First-principles data

| formula | space group | case | method | result | measured |
|---|---|---|---|---|---|
| AgGaSeTe | I212121 | - | r2SCAN+rVV10 and r2SCAN | strongest Raman line 160 cm-1; strongest Raman line percent of area 59; strongest Raman line efficiency 9100 ×10⁻⁹ per cm per sr; total Raman efficiency 15000 ×10⁻⁹ per cm per sr; mean electronic permittivity 8.82 | - |
| Mn2ZrGe4O12 | P4/nbm | at 300 K | r2SCAN+U | lattice thermal conductivity (a) 3.8 W/(m K); lattice thermal conductivity (b) 3.8 W/(m K); lattice thermal conductivity (c) 4.5 W/(m K) | - |
| CuLaSSrTe2 | Cmcm | - | r2SCAN+rVV10 | rms displacement at 298 K (Cu, a) 0.310 Å; rms displacement at 298 K (Cu, b) 0.122 Å; rms displacement at 298 K (Cu, c) 0.112 Å; rms displacement at 298 K (Te, a) 0.096 Å; rms displacement at 298 K (Te, b) 0.092 Å; rms displacement at 298 K (Te, c) 0.102 Å | - |
| Nb3Si2 | P4/mbm | - | r2SCAN | phonon energy below which half of the resistivity at 77 K lies 18 meV | - |
| CaH2O2 | C2/c | - | r2SCAN | rms displacement along one axis at 298 K (Ca) 0.094 Å; rms displacement along one axis at 298 K (O) 0.107 Å; rms displacement along one axis at 298 K (H) 0.189 Å | - |
| Rb2MnCrS4 | Fddd | at 300 K | r2SCAN+rVV10 | median speed (heat carriers along the worst direction) 1.2 km/s; median lifetime (heat carriers along the worst direction) 11 ps | - |
| Na2PdC2 | P-3m1 | - | r2SCAN | rms displacement along one axis at 0 K (Na) 0.075 Å; rms displacement along one axis at 0 K (Pd) 0.045 Å; rms displacement along one axis at 0 K (C) 0.066 Å | - |
| C40 Si2Ti | P6222 | - | r2SCAN | volume 14.0 Å³ per atom | Si2Ti (Fddd): volume 14.14 Å³/atom (diffraction) |